Cs4Au6S5 (P31m): calculated and measured properties

Lattice constant a: calculated: r2SCAN 10.39 Å; PBEsol 10.24 Å | expt.: 10.243 Å (diffraction)
Volume: calculated: PET-OMat-S+D3(BJ) (machine-learned potential) 32.18 Å³/atom; PET-OMat-S (machine-learned potential) 36.11 Å³/atom; PBE 36.27 Å³/atom; PBEsol 32.21 Å³/atom; r2SCAN 33.44 Å³/atom; PW91 34.6 Å³/atom; PET-MAD-S 1.6 (machine-learned potential) 33.16 Å³/atom; r2SCAN+rVV10 31.49 Å³/atom; PET-MAD-S 1.6+D3(BJ) (machine-learned potential) 31.65 Å³/atom | expt.: 32.04 Å³/atom (diffraction)
Lattice constant c: calculated: PBEsol 5.325 Å; r2SCAN 5.366 Å | expt.: 5.29 Å (single crystal, single-crystal X-ray diffraction)